Simulation summary

When tetragonal B2NP (space group P-4m2) (+1.5% biaxial strain in the (110) plane) is calculated with DFT (r2SCAN), the lowest zone-center optical phonon frequency (negative if imaginary) is 262.8 cm^-1.

When orthorhombic MgCd5Te6 (space group C222) (+4.5% shear strain between [010] and [001]) is calculated with mTASK, the theoretical Eg (direct) is 2.295 eV.

We ran PET-OMAD-S (machine-learned potential) on La6Cu3Ni (space group Amm2) (-0.5% uniaxial strain along [010]) and found that its lowest zone-center optical phonon frequency (negative if imaginary) is -43.15 cm^-1.

We ran DFT (PBEsol) on orthorhombic Ca2Ag3 (space group Immm) and found that its near-Fermi-level density of states (DOS, window half-width ≈ 0.2 eV) is 0.479 states/eV per atom, its unscreened plasma energy averaged over polarisation directions is 5.106 eV and its mean ρ0 × λ over crystal directions is 13.86 10⁻¹⁶ Ω m².

We ran DFT (PBEsol) on tetragonal Ir4GeSi (space group P4/mmm) and found that its near-Fermi-level density of states (DOS, window half-width ≈ 0.2 eV) is 0.858 states/eV per atom, its GH is 58.94 GPa, its E_VRH is 164.5 GPa, its elastic stiffness constant C11 is 337.7 GPa, its elastic stiffness constant C12 is 262.7 GPa and its elastic stiffness constant C13 is 186.6 GPa.

We ran PET-OMat-S (machine-learned potential) on rhombohedral In4GaPAs4 (space group R3m) (+1.5% biaxial strain in the (0001) plane) (remark: without LO-TO splitting) and found that its highest optical phonon frequency at Γ is 320 cm^-1.

When trigonal Ge3S4Te2 (space group P3m1) (on the lattice of Sn3S4Te2) is calculated with rVV10, the near-Fermi-level density of states (DOS, window half-width ≈ 0.2 eV) is 0.826 states/eV per atom.

We ran SOGGA11 on tetragonal NaLaTiO4 (space group P4/nmm) (remark: doubtful: it includes the strain energy of another functional's geometry) and found that its E_f is -2.59 eV/atom.

When rhombohedral MgCdZn3S5 (space group R3m) is calculated with DFT (PBEsol) (remark: without LO-TO splitting), the highest optical phonon frequency at Γ is 392 cm^-1.

When cubic Ag3SO4F (space group P-43m) (-2% uniaxial strain along [110]) is calculated with DFT (PBEsol), the E_strained − E_unstrained is 0.195 meV/atom and the tension-positive uniaxial stress is -0.233 GPa.

When monoclinic Sc4SeS5 (space group Pm) is calculated with DFT (PBEsol), the atomic volume is 21.7 Å³/atom.

We ran HISS+SOC on orthorhombic Al4GaAs5 (space group Imm2) and found that its atomic volume is 22.6 Å³/atom.

When rhombohedral Ba2LaRuO6 (space group R-3) (+2% uniaxial strain along [11-20]) is calculated with hybrid DFT (HSE06) (remark: not the ground state), the lattice constant c is 14.57 Å, the ρ is 6.496 g/cm³, the avg. NN distance rNN is 2.156 Å, the minimum distance from Ba to its nearest neighbors is 2.776 Å, the distance from barium to the furthest atom in its first coordination sphere is 3.230 Å and the ⟨ε⊥⟩ is -0.711 %.

When rhombohedral LiScPb2O6 (space group R3) is calculated with DFT (PBEsol), the average electron effective mass is 0.41 mₑ.

When monoclinic NiC2N2SeS (space group Cm) is calculated with optB88-vdW, the mh* (harmonic average over directions) is 0.738 mₑ and the maximum local spin moment is 1.282 Bohr magnetons.

We ran EAM (force field) on B19 TiPt (space group Pmma) (-1% biaxial strain in the (001) plane) and found that its atomic volume is 16.1 Å³/atom. As measured, unstrained TiPt (Pm-3m) has a volume of 16.26 Å³/atom (diffraction).

We ran DFT (r2SCAN) on tetragonal Mg2SeTe (space group P4/mmm) and found that its E_f is -1.17 eV/atom.

We ran hybrid DFT (HSE06) on tetragonal MoZn2Ga (space group P4/mmm) and found that its near-Fermi-level density of states (DOS, window half-width ≈ 0.2 eV) is 0.436 states/eV per atom, its average vF is 4.734 10⁵ m/s, its GH is 67.62 GPa, its E_VRH is 176.0 GPa, its elastic stiffness constant C11 is 200.4 GPa and its elastic stiffness constant C12 is 128.9 GPa.

We ran rVV10 on rhombohedral Ag2TeI6 (space group R-3) (remark: doubtful) and found that its average electron effective mass is 0.80 mₑ.

We ran DFT (r2SCAN) on Zr4AgGa (space group I422) (-1.6% uniaxial strain along [100]) (remark: without LO-TO splitting) and found that its highest optical phonon frequency at Γ is 250 cm^-1.

When cubic Ag2SnH6 (space group Fm-3m) is calculated with DFT (PBEsol) (remark: without LO-TO splitting), the highest optical phonon frequency at Γ is 1208 cm^-1.

When Sc2ZnHfO6 (space group R3) is calculated with MACE-MPA-0+D3(BJ) (machine-learned potential) (remark: without LO-TO splitting), the highest optical phonon frequency at Γ is 662 cm^-1.

When trigonal W2MoSnC4 (space group P3m1) is calculated with hybrid DFT (HSE06), the near-Fermi-level density of states (DOS, window half-width ≈ 0.2 eV) is 0.245 states/eV per atom.

When hexagonal Ti4AlC2As (space group P-6m2) is calculated with LDA (VWN), the near-Fermi-level density of states (DOS, window half-width ≈ 0.2 eV) is 0.579 states/eV per atom.